DFT results

crystal, space group, case, functional, remark, result, experiment
CuAlS2, Pmn21, -, DFT-r2SCAN, -, volume 18 Å³ per atom, CuAlS2 (I-42d): volume = 18.57 Å³/atom (diffraction)
Hg6S2SeTe3, #47, -, DFT-PBEsol, -, formation energy 0.0 eV per atom, -
Ag2HfSO6, #225, at 7.5 GPa, DFT-r2SCAN, doubtful, hole mass (harmonic mean over directions) 3.818 m_e, -
Cu3As (tricopper arsenide), #223, -, DFT-HSE06, doubtful, density of states within about 0.2 eV of the Fermi level 0.079 states/eV per atom, -
BaSb3, #14, -3.6% equibiaxial strain in (001), DFT-PBEsol, -, "energy relative to the unstrained cell 13.49 meV/atom; mean in-plane stress, positive in tension -1.803 GPa", -
Zn3SnO, #221, -, DFT-r2SCAN, -, volume 16 Å³ per atom, -
HfTaSe4, P-3m1, -, DFT (LDA), doubtful: it includes the strain energy of another functional's geometry, formation energy -1.0 eV per atom, -
Ca3Cu2O5, #71, -, DFT-r2SCAN, -, lattice constant a 3.221 Å; lattice constant b 3.809 Å; lattice constant c 19.85 Å; density 4.463 g/cm³; mean distance to the nearest neighbour 2.057 Å; shortest distance from O to its first shell of neighbours 1.905 Å, -
CsBe4Sb3, #123, -, DFT-PBEsol, -, density of states within about 0.2 eV of the Fermi level 0.052 states/eV per atom; shear modulus (Hill average) 19.81 GPa; Young's modulus (Hill average) 50.47 GPa; elastic constant C11 85.32 GPa; elastic constant C12 15.42 GPa; elastic constant C13 21.31 GPa, -
Mn5In, Cmmm, -, vdW-DF-C09, doubtful: it includes the strain energy of another functional's geometry, formation energy 0.2 eV per atom, -
Na2SrCdSb2, P-4m2, -, PET-OMAD-S (machine-learned potential), -, shear modulus (Hill average) 10.24 GPa; Young's modulus (Hill average) 26.69 GPa; elastic constant C11 42.78 GPa; elastic constant C12 12.09 GPa; elastic constant C13 12.15 GPa; elastic constant C33 44.54 GPa, -
CuCd2Sn3O6, P4mm, -, rev-vdW-DF2, -, volume 17 Å³ per atom, -